Computed values

Calculations on HfGe$_{2}$SiO$_{8}$ (Pmmm, #47) ([001] axis strained uniaxially by +1%) with SevenNet-0 (machine-learned potential) yield a strain-induced change in total energy of 1.289 meV atom⁻¹ and a uniaxial tensile stress (negative in compression) of 4.053 GPa. With vdW-DF, we obtain for tin palladium selenide (SnPdSe$_{4}$) (P2/m, #10) (remark: doubtful: it relaxed to a cell whose proportions differ from the given one's by over 8%) a D(E) averaged from about 0.2 eV below to about 0.2 eV above E$_{F}$ of 0.116 states/eV per atom. With rVV10, we obtain for Ti$_{2}$NbCo$_{4}$Al$_{5}$ intermetallic (Pm, #6) a D(E) averaged from about 0.4 eV below to about 0.4 eV above E$_{F}$ of 0.795 states/eV per atom. With DFT-PBE, we obtain for hexagonal sodium carbonate (ε$_{biax}$ = +4.5% in the (0001) plane) (remark: doubtful) a reciprocal of the direction-averaged inverse hole effective mass of 2.416 m_0. Calculations on arsenic trichloride (AsCl$_{3}$) (P2$_{1}$2$_{1}$2$_{1}$, #19) ([001] axis strained by -3%, remaining dimensions unchanged) with rev-vdW-DF2 yield a strain-induced change in total energy of 1.702 meV atom⁻¹ and a uniaxial tensile stress (negative in compression) of -0.648 GPa. With DFT (LDA), we obtain for ordered Hg$_{0.5}$Cd$_{0.5}$S$_{0.5}$Te$_{0.5}$ (P3m1, #156) ([11$\bar{2}$0] axis strained uniaxially by +1.5%) a strain-induced change in total energy of 0.733 meV atom⁻¹ and a uniaxial tensile stress (negative in compression) of 0.579 GPa. Calculations on open-framework silicon (Si24) with optB86b-vdW yield a computed E$_{g}$^dir of 0.594 eV. Experimentally, it has a smallest direct gap of 1.39 eV (powder, optical absorption edge). Calculations on VMoSi2 (Pmmm) with PET-MAD-S 1.6 (machine-learned potential) yield a K$_{0}$ of 179 GPa. With PET-OMAD-S (machine-learned potential), we obtain for ordered KCl$_{0.5}$Br$_{0.5}$ (P4/mmm, #123) a mean atomic volume of 28.3 Å^3/atom. Calculations on rutile iron(II) fluoride with MS2 yield a maximum site-projected spin moment of 3.558 μ_B. When FeF2 (P42/mnm) is measured, the ordered moment is 4.05 μB (rutile, powder, for Fe, neutron diffraction). Calculations on manganese iron nitride (Mn$_{2}$Fe$_{2}$N) (Cmmm, #65) ([001] axis strained uniaxially by -1.5%) with DFT-PBEsol yield a unit-cell parameter a of 5.679 Å, a b lattice parameter of 6.490 Å, a c-axis lattice parameter of 2.712 Å, a ρ$_{calc}$ of 7.827 g cm⁻³, a mean NN distance of 1.872 Å and a minimum distance from Mn to its nearest neighbors of 1.933 Å. With GW (G0W0@PBE), we obtain for scandium yttrium aluminum nitride (ScYAlN$_{3}$) (P3m1, #156) a computed E$_{g}$^dir of 2.297 eV. Calculations on gold (Au) (Fm$\bar{3}$m, #225) (4 GPa) with PW91 yield a D(E) averaged from about 0.2 eV below to about 0.2 eV above E$_{F}$ of 0.276 states/eV per atom, an average Fermi velocity of 13.63 10⁵ m/s, a free-carrier plasma energy averaged over all directions of 9.091 eV and a direction-averaged ρλ of 8.223 10⁻¹⁶ Ω m². Experiment gives Au (Fm-3m) at ambient pressure a plasma energy of 8.7 eV. Calculations on potassium copper nickel fluoride (K$_{3}$Cu$_{2}$NiF$_{9}$) (P4/mmm, #123) with PBE+U yield a unit-cell parameter a of 4.093 Å and a c-axis lattice parameter of 12.16 Å. Calculations on zinc indium sulfide (ZnIn$_{2}$S$_{4}$) (C2, #5) with DFT-PBEsol yield a mean atomic volume of 23.3 Å^3/atom. As measured, ZnIn2S4 (R3m) has a volume of 22.65 Å³/atom (diffraction). Calculations on ordered SnS$_{0.5}$Se$_{1.5}$ (P$\bar{3}$m1, #164) ([1$\bar{1}$00] axis strained uniaxially by +2%) with r2SCAN+D3(BJ) yield a reciprocal of the direction-averaged inverse hole effective mass of 0.530 m_0. Calculations on a sheet of CuF2 (on the lattice of AgF2) with MS2 yield an ionization energy of 7.48 eV. With DFT (r2SCAN), we obtain for barium manganese antimonide (BaMnSb$_{2}$) (I4/mmm, #139) ([110] axis strained by +1.5%, remaining dimensions unchanged) a total magnetic moment per atom of 0.00 Bohr magnetons per atom. Calculations on Mg2CdZnO4 (P4/mmm) with HSE03 yield a computed E$_{g}$^dir of 3.659 eV. Calculations on breithauptite (NiSb) (P63/mmc) with MACE-MPA-0 (machine-learned potential) yield a lowest ω$_{opt}$(Γ) (< 0 if imaginary) of 120.9 1/cm. Calculations on Au$_{3}$SbS$_{3}$ (R3c, #161) with PET-OMat-S+D3(BJ) (machine-learned potential) yield an isotropic shear modulus μ (Hill approximation) of 17.13 GPa, a polycrystalline Young's modulus (Hill) of 45.98 GPa, a C$_{11}$ of 64.63 GPa, a C$_{12}$ of 30.34 GPa, a C$_{13}$ of 46.37 GPa and a C$_{33}$ of 68.84 GPa. Calculations on hafnium nitride (HfN) (Fm$\bar{3}$m, #225) (keeping the InN lattice) with PW91 (remark: without LO-TO splitting) yield a highest phonon wavenumber at q = 0 (without LO–TO splitting) of 379 1/cm. With DFT (r2SCAN), we obtain for delta-titanium nitride a mean atomic volume of 9.5 Å^3/atom. Experiment gives it a volume of 9.51 Å³/atom (diffraction). With SCAN, we obtain for ordered Sn$_{0.25}$Si$_{0.25}$Ge$_{0.5}$ (Cm, #8) (ε$_{biax}$ = -3% in the (100) plane) a computed E$_{gap}$ of 0.00 eV. With SCAN, we obtain for Pt$_{2}$Cu$_{2}$Al intermetallic (I4/mmm, #139) (remark: doubtful: it includes the strain energy of another functional's geometry) a heat of formation of -0.65 eV/atom. With mBJ, we obtain for ordered Sc$_{0.5}$Ga$_{0.125}$Al$_{0.375}$N (Pm, #6) (remark: doubtful) an effective mass of electrons of 0.40 m_0. With PET-OMat-S (machine-learned potential), we obtain for GeSi$_{3}$C$_{3}$Sn (Cm, #8) (ε$_{biax}$ = +1% in the (100) plane) a strain-induced change in total energy of 2.933 meV atom⁻¹ and a direction-averaged in-plane stress σ$_{ip}$ (positive for tension) of 3.228 GPa. Calculations on Al2PSb (R3m) (Pm order with 50% unlike pairs) with DFT-PBEsol yield a ΔE vs. R3m order of 0.000 meV atom⁻¹. With DFT-PBE, we obtain for Li2PbSn (P4/mmm) (-1.5% uniaxial strain along [110]) a mean atomic volume of 21.5 Å^3/atom. Calculations on titanium tungsten oxide (TiWO$_{5}$) (I4mm, #107) with SevenNet-l3i5 (machine-learned potential) (remark: without LO-TO splitting) yield a highest phonon wavenumber at q = 0 (without LO–TO splitting) of 958 1/cm. With DFT-PBE, we obtain for Ru (Fm-3m) a D(E) averaged from about 0.2 eV below to about 0.2 eV above E$_{F}$ of 1.057 states/eV per atom, an average Fermi velocity of 6.936 10⁵ m/s, an isotropic shear modulus μ (Hill approximation) of 189.5 GPa, a polycrystalline Young's modulus (Hill) of 472.8 GPa, a C$_{11}$ of 479.8 GPa and a C$_{12}$ of 228.1 GPa. Experimentally, Ru (P63/mmc) has a shear modulus of 191.1 GPa (single crystal, Hill average of measured single-crystal constants) and a Young's modulus of 414 GPa (annealed). With DFT (r2SCAN), we obtain for Ga$_{7}$P$_{2}$As$_{5}$ (R3m, #160) a heat of formation of -0.47 eV/atom.